How well do first-principles methods describe TmMn2Ge2 (I4/mmm)?

### Lattice constant c
| source | value | notes |
|---|---|---|
| PBEsol | 10.69 Å | calculated |
| measured | 10.823 Å | polycrystal, 300 K, powder X-ray diffraction |

### Lattice constant a
| source | value | notes |
|---|---|---|
| PBEsol | 3.881 Å | calculated |
| measured | 3.954 Å | polycrystal, 300 K, powder X-ray diffraction |